Calculated properties

With AM05, we obtain for ZrWSi (P-62m) a density of states within about 0.2 eV of the Fermi level of 0.977 states/eV per atom.

Calculations on Cr3Ge (Pm-3m) with DFT-r2SCAN yield a density of states within about 0.2 eV of the Fermi level of 1.060 states/eV per atom and a mean Fermi velocity of 2.883 10⁵ m/s.

With DFT-r2SCAN, we obtain for NiAs-type PtBi (at a pressure of 4.5 GPa) a density of states within about 0.2 eV of the Fermi level of 0.421 states/eV per atom and a mean Fermi velocity of 9.562 10⁵ m/s.

Calculations on Ag2CuAl (P3m1) with SCAN yield a density of states within about 0.2 eV of the Fermi level of 0.193 states/eV per atom.

With DFT (LDA), we obtain for Zr3CN (R3c) (ε_biax = +3.6% in the (0001) plane) a density of states within about 0.2 eV of the Fermi level of 0.786 states/eV per atom, an energy relative to the unstrained cell of 45.03 meV/atom and a mean in-plane stress, positive in tension of 13.34 GPa.

Calculations on ordered HgTe0.5S0.5 (R-3m) with DFT-PBEsol yield a density of states within about 0.2 eV of the Fermi level of 0.513 states/eV per atom and a mean Fermi velocity of 5.947 10⁵ m/s.

With DFT (LDA), we obtain for LiZnSb (P4/nmm) (remark: doubtful) a density of states within about 0.2 eV of the Fermi level of 0.084 states/eV per atom.

With DFT-PBE, we obtain for CoIrTi2CuAl5 (Pm) a density of states within about 0.2 eV of the Fermi level of 0.513 states/eV per atom.

With DFT-PBE, we obtain for a two-dimensional crystal of TaWS4 a density of states within about 0.2 eV of the Fermi level of 0.407 states/eV per atom.

Calculations on fluorite-type CoSi2 (Fm-3m) (+3% uniaxial deformation along [110]) with DFT (LDA) yield a density of states within about 0.2 eV of the Fermi level of 0.338 states/eV per atom, a mean Fermi velocity of 7.451 10⁵ m/s, an energy relative to the unstrained cell of 7.283 meV/atom and a uniaxial stress, positive in tension of 6.941 GPa.

Calculations on B2 NiAl (Pm-3m) with DFT (LDA) yield a density of states within about 0.2 eV of the Fermi level of 0.395 states/eV per atom, a shear modulus (Hill average) of 82.19 GPa, a Young's modulus (Hill average) of 214.1 GPa, an elastic constant C11 of 233.2 GPa, an elastic constant C12 of 154.9 GPa and an elastic constant C44 of 134.3 GPa. As measured, NiAl (Pm-3m) has a shear modulus of 71.5 GPa (B2, 298 K), a Young's modulus of 188 GPa (polycrystal, 298 K), a C11 of 199 GPa, a C12 of 143.2 GPa (single crystal) and a C44 of 116.8 GPa (single crystal).

Calculations on Ga2O2Se (I4/mmm) with AM05 yield a density of states within about 0.2 eV of the Fermi level of 0.192 states/eV per atom.

Calculations on SrMnPb2 (I4/mmm) with DFT-PBE (remark: not the ground state) yield a density of states within about 0.2 eV of the Fermi level of 0.795 states/eV per atom, a spin polarisation near the Fermi level of -15.37 % and a largest spin moment on one atom of 3.764 μB.

With DFT-PBEsol, we obtain for cubic Laves phase NbCr2 a density of states within about 0.2 eV of the Fermi level of 1.091 states/eV per atom.

Calculations on Ga3SbS4 (I4/mmm) with DFT-PBE yield a density of states within about 0.2 eV of the Fermi level of 0.478 states/eV per atom.

With DFT-PBE, we obtain for orthorhombic NiSi (Pnma) a density of states within about 0.2 eV of the Fermi level of 0.256 states/eV per atom.

Calculations on ordered Ta0.5Nb0.5N (Pmm2) with WC yield a density of states within about 0.2 eV of the Fermi level of 0.066 states/eV per atom.

Calculations on antiperovskite Mn3GaC (Pm-3m) (on the lattice of Mn3AlC) with DFT-PBEsol yield a density of states within about 0.2 eV of the Fermi level of 0.725 states/eV per atom, a spin polarisation near the Fermi level of -38.04 % and a largest spin moment on one atom of 1.332 μB. As measured, unstrained Mn3GaC (cubic, Pm-3m) has an ordered moment of 1.8 μB (for Mn, 4.2 K).

With DFT-PBE, we obtain for ScZr2C3 (I4/mmm) (+3% biaxial strain in the (110) plane) a density of states within about 0.2 eV of the Fermi level of 0.336 states/eV per atom.

Calculations on Hf2W2C3 (R-3m) (+1.5% uniaxial strain along [0001]) with DFT-r2SCAN yield a density of states within about 0.2 eV of the Fermi level of 0.494 states/eV per atom.

With DFT-PBEsol, we obtain for RuRhCo2 (P3m1) (ε_biax = +0.75% in the (0001) plane) a density of states within about 0.2 eV of the Fermi level of 1.059 states/eV per atom, a mean Fermi velocity of 3.620 10⁵ m/s, a spin polarisation near the Fermi level of -8.42 %, a largest spin moment on one atom of 1.677 μB, an energy relative to the unstrained cell of 2.195 meV/atom and a mean in-plane stress, positive in tension of 3.909 GPa.

With WC, we obtain for Ti3Cu (Pm-3n) (at the lattice parameters of Ti3Au) (remark: doubtful: the average over energy may be far from the value at the Fermi level itself, and can even change the other way) a density of states within about 0.2 eV of the Fermi level of 1.343 states/eV per atom.

Calculations on ScNbNi2 (Pm) with r²SCAN+rVV10 yield a density of states within about 0.2 eV of the Fermi level of 0.602 states/eV per atom and a mean Fermi velocity of 2.274 10⁵ m/s.

Calculations on TaAgAl2 (I4/mmm) (on the lattice of TaNiAl2) with DFT-PBE yield a density of states within about 0.2 eV of the Fermi level of 1.106 states/eV per atom and a mean Fermi velocity of 2.334 10⁵ m/s.